Calculated properties

Calculations on a substitutional cadmium impurity at the niobium site in rhombohedral potassium metaniobate (1 in 7) with r²SCAN+rVV10 yield a substitution energy E_sub of 11.74 eV.

Calculations on Co3Ga in I4/mmm, No. 139 with r2SCAN yield a magnetic moment per atom of 1.22 Bohr magnetons per atom.

Calculations on SrCa5O6(010) in C2/m, No. 12 (15.4 Å film) with r2SCAN yield an ionization potential (IP) of 3.80 eV.

With WC, we obtain for LaCuAlSi2 in I-4m2, No. 119 a calculated band-gap energy of 0.00 eV.

With r²SCAN+D3(BJ)-ATM, we obtain for a neutral vacant yttrium site (site 2 of 2) in Y3AgGa12 in P4/mmm, No. 123 (32-atom cell) a DOS within ~0.4 eV of EF of 0.354 states/eV per atom.

With HSEsol, we obtain for Ba2Pd6CuP(11-20) in R-3m, No. 166 (13.6 Å film) (remark: doubtful: it includes the strain energy of another functional's geometry) a surface energy γ of 0.93 J/m².

With PET-OMAD-S (machine-learned potential), we obtain for InGa2P2Sb in Cm, No. 8 a lowest optical phonon frequency at Γ (imaginary shown as negative) of 58.50 cm⁻¹.

With HSE06, we obtain for a neutral vacant silicon site (5-fold site) in La2Pt4CuSi3 in C222, No. 21 (40-atom cell) a DOS within ~0.4 eV of EF of 0.398 states/eV per atom.

Calculations on a (110) slab of Sc2RuIr (about 9 Å thick) with HSE06 yield a calculated band-gap energy of 0.00 eV.

With r2SCAN, we obtain for a substitutional iridium impurity at the tungsten site in HfWSi in Pnma, No. 62 (1 in 8) an a of 6.887 angstrom, a b-axis lattice constant of 3.532 angstrom, a lattice parameter c of 8.088 angstrom, a ⟨dNN⟩ (dopant site, 6-fold coordination) of 2.649 angstrom and a relative change in volume per atom of -0.253 %.

With r2SCAN, we obtain for WRu3Si2 in P4/mmm, No. 123 an a of 2.869 angstrom, a lattice parameter c of 9.574 angstrom, a calculated density of 11.45 g/cm3, a nearest-neighbor distance averaged over all atoms of 2.524 angstrom and a mean Si–neighbor distance (8 nearest neighbors) of 2.495 angstrom.

With PBEsol, we obtain for a substitutional silicon impurity at the arsenic site (site 3 of 4) in In2AlPAs2 in P3m1, No. 156 (1 in 16) (remark: doubtful: the moment doesn't fit the electron count, so bands are partly filled on this k-mesh) a net spin magnetisation per cell of 0.556 μB and a maximum local spin moment of 0.091 μB.

With HSE06, we obtain for Cu2GeSSe2 in Cmc2_1, No. 36 a calculated band-gap energy of 1.12 eV.

With mBEEF, we obtain for a neutral Zr-on-Pd antisite in Zr2Nb2Pd in I4/mmm (25-atom cell) a DOS within ~0.4 eV of EF of 1.052 states/eV per atom.

With PET-OMAD-S (machine-learned potential), we obtain for Al5GaP5As in P1, No. 1 an E_f of -0.51 eV atom⁻¹.

With r²SCAN0, we obtain for a neutral vacant nitrogen site (site 3 of 5) in Ga4Al2N5P in Cm, No. 8 (36-atom cell) a calculated maximum bandgap in the neighbourhood of the Fermi energy of 1.570 eV, a calculated energy gap between occupied and unoccupied states of 1.570 eV, a net spin magnetisation per cell of 0.994 μB and a maximum local spin moment of 0.106 μB.

Calculations on LuB2C in Pbam, No. 55 with PBEsol yield a volume per atom of 9.9 Å3/atom.

With PET-MAD-S 1.6 (machine-learned potential), we obtain for CaZn3Ge2 in C2/m, No. 12 a volume per atom of 18.6 Å3/atom.

With r²SCAN+rVV10, we obtain for Lu substituting for Ti in tetragonal PbTiO3 in P4mm (1 in 8) a substitution energy E_sub of 1.63 eV.

Calculations on ZrPtGe(11-20) in P6_3mc, No. 186 (6.4 Å film) with HSE06 yield a calculated band-gap energy of 0.00 eV.

With PET-MAD-S 1.6 (machine-learned potential), we obtain for the (11-20) surface of Ag3Cu2Al2 in R3m (5.6 Å film) a surface energy γ of 1.15 J/m².

Calculations on Ta4W5(101) in I4/mmm, No. 139 (6.1 Å film) with PBEsol yield a DOS within ~0.2 eV of EF of 0.917 states/eV per atom.

Calculations on Bi substituting for Te (site 1 of 3) in HgZn3Te4 in Pmn21 (1 in 16) with r²SCAN+rVV10 yield a substitution energy E_sub of 1.88 eV.

Calculations on Pd4NiIn5(110) in P4/mmm, No. 123 (6.8 Å film) with r2SCAN yield a nearest-neighbor distance averaged over all atoms of 2.739 angstrom, a film thickness t from the outermost nuclear positions of 4.878 angstrom and a separation of the closest pair of atoms of 2.558 angstrom.

Calculations on a substitutional iodine impurity at the selenium site in MgBeSe2 in I-42d, No. 122 (1 in 16) with r2SCAN yield an a of 5.684 angstrom, a lattice parameter c of 10.76 angstrom, a ⟨dNN⟩ (dopant site, 2-fold coordination) of 2.815 angstrom and a relative change in volume per atom of 1.970 %.

Calculations on the (100) face of Fe2B (iron hemiboride) in I4/mcm, No. 140 (7.5 Å film) with PBEsol yield a DOS within ~0.2 eV of EF of 0.873 states/eV per atom, a spin polarization P close to the Fermi level of -25.45 % and a maximum local spin moment of 2.449 μB.

With PBEsol, we obtain for Cu3Nb2O8 in P-1, No. 2 (remark: not the ground state) a spin polarization P close to the Fermi level of -8.49 % and a maximum local spin moment of 0.541 μB. Experimentally, it has an ordered moment of 0.89 μB (for Cu, the larger of two copper sites' moments, at 1.6 K, by neutron diffraction, on a powder).

With MS0, we obtain for I substituting for Se in AuGaSe2 in P42/m (1 in 16) a net spin magnetisation per cell of 1 μB and a maximum local spin moment of 0.155 μB.

Calculations on a substitutional nickel impurity at the platinum site (site 1 of 2) in Pt3Al in I4/mcm, No. 140 (1 in 24) with r²SCAN+rVV10 yield a substitution energy E_sub of 0.46 eV.

Calculations on GeSi13 in Cm with LDA (remark: doubtful: it includes the strain energy of another functional's geometry) yield an E_f of 0.01 eV atom⁻¹.

With rev-vdW-DF2, we obtain for the (110) surface of Sr3Rh4Zn2 in C2/m (8.0 Å film) (remark: doubtful: it includes the strain energy of another functional's geometry) a surface energy γ of 1.11 J/m².

With r2SCAN, we obtain for the (001) surface of LaIrIn2 in Cmcm (12.2 Å film) a surface energy γ of 1.12 J/m².